First-principles data

* LaB3O6 [C2/c, #15]: PET-OMAD-S (machine-learned potential) volume per atom 10.8 Å3/atom; vs measured: volume = 10.60 Å³/atom (diffraction)
* Al6PAs3Sb2 [Cm, #8], external pressure of 4 GPa: PET-OMAD-S (machine-learned potential) volume per atom 23.0 Å3/atom
* rhombohedral Ba2BiTaO6, -1% isotropic strain within the (0001) plane: PBEsol volume per atom 15.5 Å3/atom
* CoNiAl2 [P4/mmm, #123], external pressure of 8 GPa: r2SCAN volume per atom 11.1 Å3/atom
* Ti2TaW3 [P3m1, #156], +0.8% isotropic strain within the (0001) plane: rVV10 volume per atom 16.9 Å3/atom
* CdHg3Se2Te2 [Pm, #6], -1.2% isotropic strain within the (001) plane: Stillinger-Weber (force field) volume per atom 30.3 Å3/atom
* LiBaLaTeO6 [F-43m, #216], external pressure of 4 GPa: PET-OMAD-S (machine-learned potential) volume per atom 12.6 Å3/atom
* SnMgO2 [P4mm, #99]: PBE+D3(BJ) volume per atom 17.0 Å3/atom
* Zn6SeTe5 [P3m1, #156]: vdW-DF-cx volume per atom 27.4 Å3/atom
* SnSbCl [P3m1, #156]: PBEsol volume per atom 29.5 Å3/atom
* CdGeNAs [P3m1, #156]: PBE volume per atom 20.1 Å3/atom
* HfTi2TaSi4 [Pmmm, #47]: r2SCAN volume per atom 15.6 Å3/atom
* BiTe [R-3m, #166], +0.75% isotropic strain within the (0001) plane: GFN1-xTB (tight binding) (remark: doubtful: it relaxed to a cell whose proportions differ from the given one's by over 8%) volume per atom 28.7 Å3/atom; vs measured: unstrained BiTe (P-3m1): volume = 33.94 Å³/atom (diffraction)
* ordered InTe0.5S0.5 [Fmmm, #69], +0.8% isotropic strain within the (001) plane: r2SCAN volume per atom 30.5 Å3/atom
* TiPtRu2Si4 [Pm, #6], external pressure of 10 GPa: PET-OMat-S (machine-learned potential) volume per atom 13.8 Å3/atom
* Cd2TiSnO6 [R3, #146]: PBEsol volume per atom 12.4 Å3/atom